Simulation summary

Ba4CaO5 in I4/mmm (-0.8% biaxial strain in the (100) plane) was studied in PET-OMat-S+D3(BJ) (machine-learned potential), where its E<sub>strain</sub> equals 1.017 meV per atom and its mean in-plane stress σ<sub>∥</sub> (positive = tensile) equals -1.033 GPa. Within PET-OMat-S (machine-learned potential), BiPd in P6<sub>3</sub>/mmc, No. 194 is found to have a lowest zone-centre optic mode frequency (negative when imaginary) of 74.76 1/cm. Sn<sub>2</sub>Cu in I4/mmm, No. 139 was studied in PBE+D3(BJ), where its V/N equals 20.9 Å³/atom. Within GGA-PBEsol, Ga<sub>2</sub>La<sub>3</sub>Lu<sub>3</sub>O<sub>10</sub> in Fmm2, No. 42 (keeping the Eu<sub>3</sub>La<sub>3</sub>Ga<sub>2</sub>O<sub>10</sub> lattice) is found to have an average distance from each atom to its closest neighbor of 2.131 angstrom and a mean distance d<sub>avg</sub> of the 8 nearest atoms from the Lu site of 2.404 angstrom. Measurements on NaVO2 (C2/m) find a = 5.176, b = 3.008, c = 5.634 Å (powder, 91.5 K, diffraction, on the paper's own axes). Within GGA-PBEsol, NaVO2 in C2/m (+1.6% biaxial strain in the (100) plane) is found to have a lattice parameter a of 5.032 angstrom, a lattice constant b of 2.951 angstrom, a lattice parameter c of 5.789 angstrom, a crystallographic density D<sub>x</sub> of 4.312 g/cm³, an average distance from each atom to its closest neighbor of 2.099 angstrom and a minimum first-shell coordination distance d<sub>min</sub> of Na of 2.337 angstrom. Within PBE+U, Pd<sub>2</sub>CeSi<sub>2</sub> in I4/mmm, No. 139 (remark: doubtful) is found to have an average DOS within approximately ±0.2 eV of the Fermi level of 1.155 states/eV per atom. BiNaO<sub>3</sub> in R3c, No. 161 (R3c starting geometry) was studied in GGA-PBEsol, where its polycrystalline transverse sound velocity equals 2.869 km/s and its Debye temperature from elastic constants equals 400.6 K. In the lab, BiTe (P-3m1) shows a formation enthalpy of -34 kJ/mol (298 K, EMF of concentration cells). Within PBE+D3(BJ), BiTe in F-43m is found to have an E<sub>f</sub> of 0.31 eV per atom. When SrSO3 (phase not stated) is measured, the formation enthalpy is -1177 kJ/mol (298 K). SrSO3 in P21/m was studied in GGA-PBEsol, where its E<sub>f</sub> equals -2.31 eV per atom. HgZnSe2 in C2/m was studied in DFT-LDA (remark: doubtful: it includes the strain energy of another functional's geometry), where its energy relative to the P-3m1 phase equals 22.37 meV per atom. A two-dimensional (2D) nanosheet of Sb<sub>2</sub>Te<sub>3</sub> was studied in r²SCAN, where its conduction band minimum below the vacuum level equals 4.03 eV. Al<sub>4</sub>Cu in R-3m, No. 166 was studied in MACE-MPA-0 (machine-learned potential), where its lowest zone-centre optic mode frequency (negative when imaginary) equals 76.12 1/cm.